LaNi2B2C (I4/mmm): calculated and measured properties

Debye temperature: experiment: 495 K (calorimetric, specific heat) | calculated: r²SCAN 468 K; GGA-PBEsol 469.6 K; PET-OMAD-S (machine-learned potential) 405.2 K
Lattice constant a: experiment: 3.793 Å (298 K); 3.801 Å (298 K) | calculated: GGA-PBEsol 3.747 Å; r²SCAN 3.78 Å; GGA-PBE 3.789 Å
Lattice constant c: experiment: 9.822 Å (diffraction); 9.824 Å (298 K); 9.861 Å (298 K) | calculated: GGA-PBEsol 9.724 Å; GGA-PBE 9.837 Å; r²SCAN 9.757 Å